PET-OMat-S (machine-learned potential) predicts that Sn3Si6C in Imm2 (+1% biaxial strain in the (001) plane) has a mean atomic volume of 22.4 Å^3/atom.

DFT-PBEsol gives AgAl4 in I4/m a K_0 of 90 GPa.

r²SCAN+D3(BJ) gives RhClIBr in C2 a direction-averaged hole mass m_h (harmonic mean) of 2.614 m0, a highest Γ-point phonon frequency of the simulation cell of 290.8 cm^-1 and an enthalpy of mixing ΔH_mix from the C2/m end members RhClI2 and RhClBr2 of 6.121 meV per atom.

DFT-HSE06 predicts that NaLi2Zr3Rh3Sn3 in Imm2 (at 9 GPa) has a mean atomic volume of 16.0 Å^3/atom.

PET-OMAD-S+D3(BJ) (machine-learned potential) gives zinc germanium nitride in R-3m (remark: without LO-TO splitting) an ω_max(Γ) of 636 cm^-1. Experimentally, ZnGeN2 (Pna21) has a highest zone-centre phonon of 785.9 cm⁻¹ (single crystal, polarized micro-Raman).

DD-RSH-CAM gives ordered KCd0.5Zn0.5F3 in Fm-3m a calculated band gap of 9.90 eV.

DFT-r2SCAN predicts that Be3Cu5S6Se2 in P3m1 has a crystal density of 4.286 g cm⁻³, a nearest-neighbor distance averaged over all atoms of 2.191 Å, a unit-cell edge length a of 3.571 Å, a c of 24.39 Å and an avg. NN distance at the Cu site (4 neighbors) of 2.256 Å.

DFT (LDA) gives BS in P-3m1 a calculated band gap of 2.02 eV. As measured, BS (rhombohedral (r-BS), R-3m) has an optical gap of 3.1 eV (powder, absorption onset at 400 nm, p-type, UV-vis absorption).